First-principles data

Ag1 Hg1 Mg2 Zn2 (C2/m) / BEEF-vdW (remark: doubtful: the cell and its end members may not have kept one structure) / formation energy referenced to the R-3m phases of Mg2AgZn3 and Mg2AgHg3: 7.251 meV atom⁻¹
La2SbTe (R3m) / optB88-vdW / E_f: -1.43 eV atom⁻¹
Ga3 Ge1 La2 (Pmm2) / PET-MAD-S 1.6 (machine-learned potential) / mean atomic volume: 23.4 Å^3/atom
Al1 Mg1 Pt2 (I4/mmm) / DFT-PBEsol / orientationally averaged ρλ figure of merit: 11.82 10⁻¹⁶ Ω m² / ρ0λ within the basal plane: 17.91 10⁻¹⁶ Ω m² / c-axis resistivity scaling figure of merit (ρ0λ): 7.034 10⁻¹⁶ Ω m² / isotropic Poisson ratio (VRH): 0.327 / longitudinal sound speed in the polycrystalline material: 4.593 km/s / polycrystalline shear wave velocity: 2.331 km/s
K1 Li2 Sb1 (Pmmn), on the lattice of KLi2As / DFT-r2SCAN / theoretical direct band gap: 1.376 eV
Ca1 S3 Sn2 (I4/mmm), +0.5% uniaxial strain along [100] / DFT-r2SCAN / E_strained − E_unstrained: 0.103 meV atom⁻¹ / longitudinal stress in uniaxial tension (+) or compression (−): 0.387 GPa
Al3 In2 N2 Sb3 (R3m) / DFT (LDA) / mean atomic volume: 22.3 Å^3/atom
Ag1 Au2 Sn1 (Pm) / DFT-PBEsol / mean atomic volume: 19.1 Å^3/atom
Au2 F8 Li1 Na1 (C2/m) / DFT-PBEsol / elastic Debye temperature θD: 178.7 K
Pd1 Sr1 Te1 (P-6m2) / RPA@r2SCAN (remark: doubtful: it includes the strain energy of another functional's geometry) / E_f: -1.27 eV atom⁻¹
Ag1 Ca3 In2 (P4/mmm) / DFT-HSE06 / mean atomic volume: 28.0 Å^3/atom
ZnGa2Te4 (R-3m) / HSE06+D3(BJ) / E_f: -0.34 eV atom⁻¹
Sb3O4Br (P4/mmm) / PBEsol+D3 (remark: doubtful: the gap is so narrow that the bands may be inverted) / electron effective mass: 0.28 m₀
ordered Cd0.75Zn0.25O (I4/mmm) / DFT-r2SCAN / E_f: -1.28 eV atom⁻¹
C1 Si5 (P3m1) / DFT-PBEsol / min. optical phonon freq. at Γ (imag. as negative): 95.51 cm^-1
In2Sc2AlN5 (R3m) / PET-OMat-S (machine-learned potential) / second-order elastic constant C44: 101.7 GPa / isotropic Poisson ratio (VRH): 0.251 / longitudinal sound speed in the polycrystalline material: 7.481 km/s / polycrystalline shear wave velocity: 4.315 km/s / elastic Debye temperature θD: 631.7 K
Fe6 Ge1 Zn1 (P4/mmm) / SevenNet-0 (machine-learned potential) / mean atomic volume: 12.3 Å^3/atom
Co2 Ge2 Y1 (I4/mmm), +1.5% biaxial strain in the (001) plane / BEEF-vdW (remark: without LO-TO splitting) / ω_max(Γ): 285 cm^-1
Ag5 Ba2 S1 Se5 Y1 (Cm) / DFT-r2SCAN / E_f: -1.20 eV atom⁻¹
Ba2LaTaO6 (C2/m), -2% biaxial strain in the (001) plane / DFT-r2SCAN (remark: without LO-TO splitting) / ω_max(Γ): 795 cm^-1
palmierite-type Ba3Nb2O8 / DFT-r2SCAN / min. optical phonon freq. at Γ (imag. as negative): -48.78 cm^-1 / average electronic part of the relative permittivity: 3.560 / n∞ (orientational average): 1.887 / Δn (ne − no): 0.031
As3 Ga7 P3 Sb1 (R3m), +2.4% uniaxial strain along [0001] / MACE-MPA-0 (machine-learned potential) (remark: without LO-TO splitting) / ω_max(Γ): 343 cm^-1
Al3 As3 B1 Sb1 (P3m1), on the lattice of Al3BP3Sb / DFT-HSE06 (remark: without LO-TO splitting) / ω_max(Γ): 621 cm^-1
Bi3 Ga1 Se6 (R3m), on the lattice of Bi3InSe6 / rVV10 (remark: without LO-TO splitting) / ω_max(Γ): 180 cm^-1
Al1 B8 Mg2 Ta1 (P6/mmm) / DFT-PBEsol / min. optical phonon freq. at Γ (imag. as negative): 87.15 cm^-1 / e-ph resistivity at room temperature (I ∥ ab): 7.648 μΩ-cm / 300 K lattice-scattering resistivity along c: 29.63 μΩ-cm / electron-phonon coupling constant λ: 0.385 / electronic MFP λe (T = 300 K): 18.69 nm
Mg1 O1 (P42/mnm), -0.5% uniaxial strain along [110] / DD-r2SCANH / theoretical direct band gap: 7.022 eV; vs experiment: unstrained Mg1 O1 (Fm-3m): band gap = 7.77 eV (reflectance)
Ag2 Br2 Cl4 In1 Li1 (P1), on the lattice of Na2LiInBr2Cl4 / DFT-r2SCAN / εs: 9.2
Au2 Ba1 P4 (Fddd), +2% biaxial strain in the (010) plane, other dimensions held / DFT-r2SCAN / theoretical E_gap: 0.43 eV
Br1 Cl1 Mg2 S4 Sb2 (Cm) / B3LYP+SOC / theoretical E_gap: 2.93 eV
GaAl3P2Sb2 (R3m), +2.4% shear strain between [11-20] and [1-100] / AM05 (remark: doubtful: the gap is so narrow that the bands may be crossed or inverted) / theoretical E_gap: 0.02 eV
IrGe (Pnma) / DFT-PBEsol / N(E) within ~0.2 eV of EF: 0.576 states/eV per atom / VRH shear modulus G: 65.30 GPa / VRH-averaged elastic modulus E: 176.0 GPa / isotropic Poisson ratio (VRH): 0.348 / longitudinal sound speed in the polycrystalline material: 4.433 km/s / polycrystalline shear wave velocity: 2.143 km/s
Ba1 Ca1 Zn1 (P4/mmm) / DFT-r2SCAN / room-temperature resistivity: 32.4 μΩ-cm